crystal; space group; system; theory; remark; result; lab value
Sc2ZrO; P6_3/mmc, #194; -; OFR2; -; theoretical band gap 0.00 eV; -
Na4WO5; I4, #79; -; DFT-PBEsol; -; "elastic constant C33 45.96 GPa; elastic constant C44 40.61 GPa; Poisson's ratio (Hill average) 0.243; longitudinal speed of sound in a polycrystal 4.160 km/s; transverse speed of sound in a polycrystal 2.425 km/s; elastic Debye temperature 344.4 K"; -
C4Cl6; C2/m, #12; -; HSE06+D3(BJ); -; formation energy 0.10 eV/atom; -
MnRh3Ga2; P-3m1, #164; up-up-down-down magnetic structure; rev-vdW-DF2; -; largest spin moment on one atom 3.569 μB; -
Mg6SeS2Te3; P31m, #157; (0001) in-plane biaxial strain of -0.5%; DFT-HSE06; -; strain normal to the (0001) plane 0.429 %; -
BaAg2TiTeS2Se; P1, #1; -; MS1; -; formation energy -1.00 eV/atom; -
epsilon-Cu3Sn; Pmmn, #59; [010]–[100] shear strain: +1.5%; DFT-r2SCAN; -; "mean distance to the nearest neighbour 2.608 Å; shortest distance from Cu to its first shell of neighbours 2.581 Å; longest distance from Cu to its first shell of neighbours 2.967 Å"; -
PbSnSTe; P2/m, #10; -; PET-OMAD-S (machine-learned potential); -; lowest optical phonon at the zone centre (negative if imaginary) -58.77 cm⁻¹; -
TiNiCu2; F-43m; -; DFT-r2SCAN; -; bulk modulus 173 GPa; -
HfTi5Sn2O; Cm, #8; -; SevenNet-0 (machine-learned potential); -; bulk modulus 121 GPa; -
ordered In0.5Al0.5P0.25As0.75; P3m1, #156; -; DFT-HSE06; -; theoretical smallest direct gap 1.294 eV; -
Mn4CuAl5; P4/mmm, #123; -; DFT-PBEsol; -; volume 12.7 Å³/atom; -
CdIn2SiO6; R3; R3 order with 38% unlike pairs; DFT-HSE06; -; theoretical band gap 2.62 eV; -
Cd4SnO5; I4, #79; -; DFT-r2SCAN; -; formation energy -1.21 eV/atom; -
CaAuP; P6_3/mmc, #194; -; BLYP; -; volume 22.5 Å³/atom; volume 20.47 Å³/atom (diffraction)
ordered Zr1.5Ti1.5Ga; P-6m2, #187; -; DFT-r2SCAN; -; theoretical band gap 0.00 eV; -
ScCrO4; I41/amd; started as Fddd; MS-B86bl; -; theoretical band gap 0.00 eV; -
C12H12N2Te2; P-1, #2; under uniaxial strain of +3% in the [001] direction; r2SCAN+rVV10; -; mean electron effective mass 1.07 m_e; -
CdTiN2; I-42d, #122; using the ZnTiN2 cell parameters; MACE-MPA-0 (machine-learned potential); -; "elastic constant C11 242.6 GPa; elastic constant C12 255.0 GPa; elastic constant C13 252.7 GPa; elastic constant C33 305.9 GPa; elastic constant C44 51.99 GPa"; -
UIn; P4/mmm, #123; -; PET-OMat-S (machine-learned potential); -; "shear modulus (Hill average) 47.07 GPa; Young's modulus (Hill average) 112.7 GPa; elastic constant C11 119.1 GPa; elastic constant C12 19.27 GPa; elastic constant C13 34.50 GPa; elastic constant C33 149.5 GPa"; -
CaInVF6; P312, #149; under uniaxial strain of -1% in the [0001] direction; DFT-r2SCAN; -; volume 17.5 Å³/atom; -
Mg4Nb2S9; P6_3/m, #176; -; DFT-r2SCAN; doubtful; mean electron effective mass 1.00 m_e; -
TiTaFeCo; F-43m, #216; -; DFT-PBEsol; without LO-TO splitting; highest zone-center phonon frequency 256 cm-1; -
In2CO; R-3m; -; MACE-MPA-0 (machine-learned potential); without LO-TO splitting; highest zone-center phonon frequency 499 cm-1; -
cubic LaTiO3; Pm-3m; -; DFT-r2SCAN; -; volume 12.2 Å³/atom; volume 12.05 Å³/atom (diffraction)
Cu2Cr3SbS8; R-3m; -; SevenNet-0 (machine-learned potential); -; bulk modulus 73 GPa; -
Ag2SiSe3; Cmc21; -; DFT-PBEsol; -; volume 23.9 Å³/atom; -
BaBi2; C2/m; -; DFT-r2SCAN; -; volume 40.1 Å³/atom; -
Y2NiZnO6; R-3, #148; -; DFT-r2SCAN; -; mean electron effective mass 2.38 m_e; -
MoO3-II; P21/m; +4.5% shear strain between [100] and [010]; rev-vdW-DF2; doubtful; hole mass (harmonic mean over directions) 1.774 m_e; -
RbAgSiCl6; P312, #149; pressure: 2 GPa; DFT-HSE06; -; "onset of strong absorption (10 per μm) 6.515 eV; reflectance at 589 nm 7.067 %; refractive index at 589 nm 1.724; extinction coefficient at 589 nm 0.000; refractive index at 193 nm 2.094; extinction coefficient at 193 nm 0.116"; -
sanmartinite (ZnWO4); -; (010) in-plane biaxial strain of -2%; DFT-HSE06; -; "lattice constant a 4.610 Å; lattice constant b 5.877 Å; lattice constant c 4.831 Å; density 7.947 g/cm³; mean distance to the nearest neighbour 1.861 Å; shortest distance from O to its first shell of neighbours 1.785 Å"; "ZnWO4 (wolframite, P2/c): a = 4.68, b = 5.712, c = 4.933 Å (powder x-ray diffraction, on the paper's own axes); unstrained ZnWO4 (wolframite, P2/c): density 7.872 g/cm³ (298 K, X-ray diffraction)"